Computed values

Compound & Symmetry & Case & Functional & Remark & Result & expt. \\
\hline
rhombohedral NbTaLi₂O₆ & R3̄ & ε_biax = +2% in the (0001) plane, all other strains zero & DFT-PBE & - & hole eff. mass (directional harmonic avg.) 2.065 m_0; energy difference ΔE with respect to the unstrained lattice 7.114 meV per atom; average in-plane stress (tensile positive) 5.572 GPa & - \\
CuZnFeF6 & P42nm & - & PBE+U & - & unit cell dimension a 4.723 Å; c 9.861 Å & - \\
cubic In₂MoCsF₆ & Fm3̄m & - & DFT (r2SCAN) & - & computed bandgap energy 0.29 eV & - \\
Y₂C₂IBr & - & sheet, -1.5% in-plane uniaxial strain perpendicular to the shortest lattice vector & DFT-PBE & doubtful: the k-mesh, or the interpolation on it, may be too coarse & DOS near E_F (about ±0.2 eV) 0.299 states/eV per atom & - \\
PbSnAs2 & R3m & - & PBE+D3 & doubtful: it includes the strain energy of another functional's geometry & E_f 0.04 eV atom⁻¹ & - \\
PbS & - & sheet & HSE06@PBE & - & electron affinity χ 2.70 eV & - \\
trigonal Mo₄S₇Se & P3m1 & P = 2 GPa & HSE06@PBE & - & computed E_g (direct) 1.965 eV & - \\
rhombohedral Sc₄Te₂Se & R3̄m & (0001) plane strained biaxially by -1% & DFT-PBEsol & - & average volume per atom 23.3 Å^3/atom & - \\
trigonal PbLi₂SiO₄ & P3₁21 & - & MACE-MPA-0 (machine-learned potential) & - & average volume per atom 12.1 Å^3/atom & - \\
tetragonal Na₂Mg₃P₂S & P4/mmm & (001) plane strained biaxially by -1.6% & DFT-PBEsol & - & unit cell dimension a 3.785 Å; c 10.20 Å; volumetric mass density 2.418 g/cc; average nearest-neighbor distance 2.592 Å; distance from sodium to the closest atom in its first coordination shell 2.677 Å; maximum first-shell bond length around sodium 3.280 Å & - \\
tetragonal TiSnBa₂O₆ & P4/mmm & (110) plane strained biaxially by -1% & DFT-PBE & doubtful & hole eff. mass (directional harmonic avg.) 1.076 m_0 & - \\
cubic SnSe & F4̄3m & - & DFT (LDA) & - & average volume per atom 35.5 Å^3/atom & SnSe (Fm-3m): volume 27.27 Å³/atom (diffraction) \\
BaSrHf2O6 & P4/mmm & +2% uniaxial strain along [110], other dimensions held & RPBE & - & energy difference ΔE with respect to the unstrained lattice 4.446 meV per atom; tension-positive uniaxial stress 5.163 GPa & - \\
TlAlSb2 & P-4m2 & on the lattice of InAlSb2 & MACE-MPA-0+D3(BJ) (machine-learned potential) & without LO-TO splitting & ω_max(Γ) 302 cm^-1 & - \\
hexagonal CoTiGe & P6̄2m & (0001) plane strained biaxially by +1.6% & DFT-PBEsol & - & average volume per atom 13.4 Å^3/atom & - \\
Mo₂SSe₃ & - & sheet, ε_biax = +0.75% in plane & rSCAN & - & computed bandgap energy 1.48 eV & - \\
CoMg5O6 & P3m1 & - & DFT-PBE & - & net spin moment 0.25 μ_B/atom & - \\
monoclinic MoSnS₂Se₂ & Cm & - & PET-OMat-S (machine-learned potential) & doubtful: it includes the strain energy of another functional's geometry & E_f -0.28 eV atom⁻¹ & - \\
hexagonal AlInSc₂O₆ & P6̄m2 & - & TPSS & - & computed bandgap energy 2.64 eV & - \\
hexagonal HfN & P6₃/mmc & ε_[0001] = +0.8%, uniaxial & PET-MAD-S 1.6 (machine-learned potential) & - & lowest q = 0 optical phonon frequency ν_opt (minus sign if imaginary) 129.3 cm^-1 & - \\
hexagonal PbBaO₃ & P6₃/mmc & - & DFT-PBE & - & computed bandgap energy 0.86 eV & - \\
trigonal In₂O₃ & P3̄m1 & - & HSEsol & - & computed bandgap energy 2.09 eV & In2O3 (bixbyite): optical gap 3.7 eV (onset of strong direct absorption, not the fundamental gap, optical absorption) \\
cubic SnTiPb₂O₆ & Fm3̄m & ε_[001] = +3%, uniaxial & DFT-PBE & - & volumetric mass density 8.382 g/cc; average nearest-neighbor distance 2.158 Å; distance from tin to the closest atom in its first coordination shell 2.059 Å; maximum first-shell bond length around tin 2.125 Å; average transverse strain -0.815 % & - \\
trigonal Mo₂WNbS₈ & P3m1 & ε_biax = +2% in the (0001) plane, all other strains zero & PBE+D3(BJ) & - & computed bandgap energy 0.00 eV & - \\